Calculated properties

Na1 Nb6 Se8(1 0 0) surface (I-42m) was studied in DFT-r2SCAN, where its surface formation energy equals 0.3 J/m².
Within PBEsol+DMFT at 600 K with a fixed double counting, paramagnetic, Ti2VC3 (Immm) is found to have a charge gap of the paramagnetic DMFT solution of 0.0 eV, a m*/m_band (DMFT) of 1.14, a Sommerfeld coefficient γ per formula unit from DMFT of 5.6 mJ/(mol K²), a largest instantaneous local magnetic moment along one axis from DMFT of 1.72 μB and a largest dynamically screened local magnetic moment along a single axis in the paramagnetic phase (DMFT) of 0.13 μB.
Cs1 H3 Sr1 (Pm-3m) was studied in DFT-HSE06, where its calculated Eg (direct) equals 3.85 eV.
Ca1 La2 Te4(0 0 1) surface (I-42d) was studied in DFT-r2SCAN, where its surface formation energy equals 0.5 J/m².
Within DFT-r2SCAN, Al1 Ga1 S4 Zn1 (I-4) is found to have a B0 of 51 GPa.
The (10-12) surface of CaCuSb (P63/mmc) was studied in r²SCAN+rVV10, where its workfunction equals 3.5 eV.
Within DFT-r2SCAN, AgCr2S4 (Fd-3m) is found to have a theoretical density of 4.33 g/cm^3, a signed distance to the hull of all other phases (positive above) of 5 meV atom⁻¹, a cohesive energy (E_coh) of 3.89 eV/atom and a Fermi-level density of states of 0.37 per eV per atom.
Bi1 In1 S2 Se1 (P21/m) was studied in DFT-r2SCAN, where its E_form equals -0.6 eV/atom.
Within r²SCAN+rVV10, As1 In1 Te3(0 0 1) surface (P21/m) is found to have a workfunction of 5.3 eV.
In1 Sb3 Se6(2 0 1) surface (P21/m) was studied in r²SCAN+rVV10, where its surface formation energy equals 0.3 J/m².
The (001) surface of HoTiO3Cl (C2/m) was studied in r²SCAN+rVV10, where its surface formation energy equals 0.2 J/m².
Within r²SCAN+rVV10, F1 Na1 Sr1 Te1 (P4/nmm) is found to have a B0 of 40 GPa.
Al1 O4 Ta1 (C2/m) was studied in G0W0 with the Bethe-Salpeter equation (from r²SCAN) (remark: estimated for the indirect exciton, with the direct one at 5.70 eV), where its calculated G0W0+BSE optical gap equals 5.39 eV.
Within DFT-r2SCAN, the (211) surface of AgCuZnGeTe4 (I-4) is found to have a surface formation energy of 0.3 J/m².
Within DFT-r2SCAN, Ba2 Cu1 O6 Os1(1 0 1) surface (I4/mmm) is found to have a workfunction of 3.5 eV.
As measured, Fe (Im-3m) has a volume of 11.77 Å³/atom (300 K, diffraction). Within DFT-r2SCAN, Fe (Im-3m) (nonmagnetic calculation) is found to have a volume of 10 Å^3/atom.
In experiments on La2Rh5B4 (Fmmm), the volume is 14.17 Å³/atom (diffraction). La2Rh5B4 (Fmmm) was studied in DFT-r2SCAN, where its volume equals 14 Å^3/atom.
Ga1 Ti3 Zn2 (P4/mmm) was studied in DFT-r2SCAN, where its theoretical density equals 6.18 g/cm^3, its signed distance to the hull of all other phases (positive above) equals 32 meV atom⁻¹, its cohesive energy (E_coh) equals 3.65 eV/atom and its Fermi-level density of states equals 0.41 per eV per atom.
As measured, MnO (Fm-3m) has a volume of 10.98 Å³/atom (diffraction). Within DFT-HSE06, rock-salt MnO (Fm-3m) is found to have a volume of 11 Å^3/atom.
ZrFeAl (Amm2) was studied in DFT-r2SCAN, where its theoretical density equals 5.96 g/cm^3, its signed distance to the hull of all other phases (positive above) equals 9 meV atom⁻¹, its cohesive energy (E_coh) equals 5.05 eV/atom and its Fermi-level density of states equals 0.64 per eV per atom.
sillenite Bi12GeO20 was studied in DD-RSH-CAM with spin-orbit coupling, where its calculated bandgap difference (lowest direct − fundamental, DD-RSH-CAM) equals 0.29 eV.
Cd4TeSeS2 (I-4) was studied in r²SCAN+rVV10, where its theoretical density equals 5.34 g/cm^3, its signed distance to the hull of all other phases (positive above) equals 16 meV atom⁻¹ and its cohesive energy (E_coh) equals 2.77 eV/atom.
Within DFT-r2SCAN, Ce2Ru2Sn (Cmmm) is found to have a theoretical density of 9.07 g/cm^3, a signed distance to the hull of all other phases (positive above) of 64 meV atom⁻¹, a cohesive energy (E_coh) of 5.32 eV/atom and a Fermi-level density of states of 0.70 per eV per atom.
Within r²SCAN+rVV10, La2PbTe (P4/mmm) is found to have a B0 of 54 GPa.